crystal & space group & case & method & remark & result & expt. \\
\hline
Sn$_2$AgSb & R$\bar{3}$m, No. 166 & -1.5% biaxial strain parallel to (0001) & LDA & - & atomic volume 24.9 A^3/atom & - \\
BiLaNa$_2$Se$_4$ & P2/m, No. 10 & - & r²SCAN-L & - & heat of formation -1.39 eV atom⁻¹ & - \\
Mo$_2$VSi$_3$C$_6$ & P3m1, No. 156 & - & PET-OMat-S (machine-learned potential) & - & minimum optical phonon frequency ω$_{min}$ at the Γ point (imaginary modes negative) 58.28 cm^-1 & - \\
Co$_6$HfGe$_6$ & P6/mmm, No. 191 & -0.8% biaxial strain parallel to (10$\bar{1}$0) & r²SCAN & - & average DOS within approximately ±0.4 eV of the Fermi level 0.556 states/eV per atom; total energy per atom referenced to zero strain 2.249 meV atom⁻¹; mean biaxial stress (tension positive) -3.576 GPa & - \\
TaV2Si6 & C222 & at 5 GPa & SG4 & - & average DOS within approximately ±0.2 eV of the Fermi level 0.485 states/eV per atom & - \\
Cd$_2$AsCl & R3m, No. 160 & - & GGA-PBEsol & without LO-TO splitting & highest phonon wavenumber at q = 0 (without LO–TO splitting) 212 cm^-1 & - \\
BiRuNaSbO$_6$ & R3, No. 146 & - & optPBE-vdW & - & average DOS within approximately ±0.2 eV of the Fermi level 0.479 states/eV per atom; spin polarization near E$_F$ -98.77 %; largest local magnetic moment (spin contribution) 0.785 μB & - \\
ZrScNO$_2$ & I2$_1$2$_1$2$_1$, No. 24 & - & GGA-PBEsol & - & harmonic mean of the directional hole effective masses 0.991 mₑ & - \\
C$_4$H$_{20}$Cl$_6$Ir$_2$O$_6$ & P$\bar{1}$, No. 2 & -1.6% biaxial strain parallel to (001) & HSE06+D3(BJ) & - & calculated lowest direct band-gap energy E$_{dir}$ 3.783 eV & - \\
Co$_4$LaCaGe$_4$ & P4/mmm, No. 123 & - & r²SCAN & - & heat of formation -0.46 eV atom⁻¹ & - \\
BiGa$_4$Nb$_4$Sb$_3$ & I4mm, No. 107 & - & PET-OMat-S (machine-learned potential) & - & modulus of rigidity (Hill average) 58.65 GPa; E$_{VRH}$ 149.3 GPa; C$_{11}$ 233.5 GPa; C$_{12}$ 17.49 GPa; C$_{13}$ 74.81 GPa; C$_{33}$ 185.1 GPa & - \\
Sn2TiO4 & P42/mbc & -1.5% uniaxial strain along [110] & HSE & - & calculated E$_g$ 1.94 eV & Sn2TiO4 (P42/mbc): optical gap = 1.5 eV (roughly, the onset of the photovoltage, at an unstated temperature, by surface photovoltage spectroscopy, on a powder) \\